Computed values

WMoS₄, two-dimensional (2D) nanosheet by PET-OMat-S (machine-learned potential) (remark: without LO-TO splitting) -> highest Γ-point phonon frequency 447 cm^-1
L10 NiFe (No. 123) by PBEsol (remark: without LO-TO splitting) -> highest Γ-point phonon frequency 300 cm^-1
rhombohedral In₂PAs (No. 160) by vdW-DF-cx -> heat of formation -0.17 eV/atom
wurtzite AlN (P63mc) by HSE06 -> calculated band gap 5.41 eV [experiment: band gap = 6.2 eV (adamantine, 300 K)]
ZrW2Mo (P2/m), at 10 GPa by PBE -> atomic volume 16.4 A^3/atom
orthorhombic RbKFe₂F₈ (No. 59) by PBE+U -> magnetic moment 0.00 μ_B/atom
orthorhombic Sn₂GeSiO₈ (No. 65), +1.5% uniaxial strain along [010] by SevenNet-l3i5+D3(BJ) (machine-learned potential) -> energy difference ΔE with respect to the unstrained lattice 2.947 meV/atom, axial stress under uniaxial loading (tensile positive) 5.902 GPa
orthorhombic NaLaHf₂O₆ (No. 38) by PBEsol -> mass per unit volume 7.569 g cm⁻³, mean nearest-neighbor separation 2.130 angstrom, cell length a 8.206 angstrom, cell parameter along the b axis 5.709 angstrom, c-axis length 5.758 angstrom, Hf-site bond length averaged over the 6 nearest neighbours 2.050 angstrom
A15 trimolybdenum silicide (No. 223), -3% biaxial strain in the (110) plane, other dimensions held by PBEsol -> energy difference ΔE with respect to the unstrained lattice 55.99 meV/atom, direction-averaged in-plane stress σ_ip (positive for tension) -22.03 GPa
hexagonal Y₂GaAs₃ (No. 187) by PBEsol (remark: doubtful) -> D(E) averaged from about 0.2 eV below to about 0.2 eV above E_F 0.296 states/eV per atom
tetragonal NbZr₂TiO₈ (No. 82) by SevenNet-0 (machine-learned potential) (remark: without LO-TO splitting) -> highest Γ-point phonon frequency 617 cm^-1
Bi3SbS6 (R3m) by PET-MAD-S 1.6+D3(BJ) (machine-learned potential) -> shear modulus (VRH average) 21.50 GPa, isotropic Young's modulus in the Voigt–Reuss–Hill (VRH) scheme 54.40 GPa, elastic stiffness coefficient c11 87.26 GPa, elastic stiffness coefficient c12 28.02 GPa, elastic stiffness coefficient c13 23.16 GPa, elastic stiffness coefficient c33 44.66 GPa
cubic Al₃GaN₄ (No. 221) by HSE06@PBE -> calculated E_g (direct) 3.233 eV [experiment: Al3GaN4 (alloy, P63mc): band gap = 5.2 eV (film, doped, 295 K, photoluminescence)]
ZrTiO4 (Cmmm) by GW (G₀W₀@PBE) -> calculated band gap 3.52 eV [experiment: ZrTiO4 (alloy, Pbcn): band gap = 3.65 eV (diffuse reflectance at room temperature)]
rhombohedral TiBiRu₂O₆ (No. 146), +2% biaxial strain in the (11-20) plane by vdW-DF-cx -> magnetic moment 0.09 μ_B/atom
orthorhombic Ag₃AuCu₂Sn₂ (No. 38) by PET-OMat-S (machine-learned potential) -> shear modulus (VRH average) 18.17 GPa, isotropic Young's modulus in the Voigt–Reuss–Hill (VRH) scheme 50.81 GPa, Poisson's ratio (Voigt–Reuss–Hill average) 0.398, polycrystalline longitudinal elastic wave velocity v_l 3.241 km/s, aggregate shear-wave velocity V_S 1.334 km/s, Debye characteristic temperature from elastic data 171.5 K
rhombohedral GdYPt₂Pb₂ (No. 160) by HSE06 -> max. atomic spin moment m_s 6.983 μ_B
trigonal Al₈Te₂Se₃S₃ (No. 156) by revPBE+D3(BJ) -> heat of formation -0.63 eV/atom
monoclinic YGaAlN₃ (No. 8) by PET-OMAD-S (machine-learned potential) -> atomic volume 12.7 A^3/atom
chalcopyrite silver gallium selenide, -2.4% biaxial strain in the (001) plane by HSE06@PBE -> calculated band gap 1.32 eV [experiment: unstrained AgGaSe2 (I-42d): band gap = 1.79 eV (single crystal, 80 K, optical absorption edge)]
MgCdZnO3 (Cm) by LDA (remark: doubtful: it includes the strain energy of another functional's geometry) -> heat of formation -1.78 eV/atom
monoclinic In₄TeSeS₂ (No. 6), -2.25% biaxial strain in the (001) plane, other dimensions held by MACE-MPA-0 (machine-learned potential) (remark: doubtful: it relaxed to a cell whose proportions differ from the given one's by over 8%) -> energy difference ΔE with respect to the unstrained lattice 4.470 meV/atom, direction-averaged in-plane stress σ_ip (positive for tension) -1.183 GPa
HfMoSe4 (P2/m) by PBE+D3(BJ) -> atomic volume 21.2 A^3/atom
monoclinic Cd₅HgS₃Se₃ (No. 8) by Stillinger-Weber (force field) -> atomic volume 26.3 A^3/atom